Calculated properties

Within HSE06+D3, trigonal VMgCaI6 (P312) ((0001) in-plane biaxial strain of +2%, no out-of-plane cell relaxation) is found to have a highest spin magnetic moment among all atomic sites of 2.683 μB, a strain-induced change in total energy of 4.807 meV atom⁻¹ and an average of the two in-plane principal stresses (tension taken as positive) of 0.959 GPa. Within r2SCAN+rVV10, tetragonal Fe2Pb2OS2F2 (I4/mmm) is found to have a highest spin magnetic moment among all atomic sites of 3.532 μB. Within WC, cubic NiLaSb (F-43m) (with the lattice vectors of LuNiSb) is found to have a highest spin magnetic moment among all atomic sites of 0.000 μB. Experimentally, unstrained WNiO4 (P2/c) has an ordered moment of 2.25 μB (single crystal, for Ni, single-crystal neutron diffraction). monoclinic WNiO4 (P2/c) (+2% (001) biaxial strain) was studied in PBEsol (remark: not the ground state), where its highest spin magnetic moment among all atomic sites equals 1.544 μB, its strain-induced change in total energy equals 7.180 meV atom⁻¹ and its average of the two in-plane principal stresses (tension taken as positive) equals 5.380 GPa. rhombohedral IrLa6O12 (R-3) was studied in r²SCAN, where its highest spin magnetic moment among all atomic sites equals 1.399 μB. Within PBEsol, SrVF6 (R-3m) (+1% biaxial strain in the (11-20) plane) is found to have a highest spin magnetic moment among all atomic sites of 0.813 μB, a strain-induced change in total energy of 0.413 meV atom⁻¹ and an average of the two in-plane principal stresses (tension taken as positive) of 0.484 GPa. Within HSE06, cubic Cu3Ni (Pm-3m) (with the lattice vectors of NiPt3) is found to have a highest spin magnetic moment among all atomic sites of 1.232 μB. orthorhombic CoMnYGe2 (F222) was studied in LDA (remark: doubtful: the result may owe much to the strain of another method's geometry), where its highest spin magnetic moment among all atomic sites equals 2.577 μB. In the lab, V2CoO6 (C2/m) shows an ordered moment of 4.77 μB (for Co, 4 K, neutron powder diffraction). monoclinic V2CoO6 (C2/m) was studied in TPSSh, where its highest spin magnetic moment among all atomic sites equals 2.568 μB. Experiment gives CuSeO3 (P21/c) an ordered moment of 0.73 μB (for Cu, the larger of two copper sites' moments, at 1.5 K, by neutron diffraction, on a powder and a single crystal). Within r2SCAN+D3(BJ), triclinic CuSeO3 (P-1) (pressurized to 6 GPa) (remark: not the ground state) is found to have a highest spin magnetic moment among all atomic sites of 0.674 μB. monoclinic VCa5O6 (C2/m) (under uniaxial strain of +1% in the [010] direction) was studied in MVS (remark: not the ground state), where its highest spin magnetic moment among all atomic sites equals 2.598 μB. Within LAK, BaIrPdO6 (P312) (-2.4% biaxial strain in the (0001) plane, other dimensions held) is found to have a highest spin magnetic moment among all atomic sites of 1.595 μB.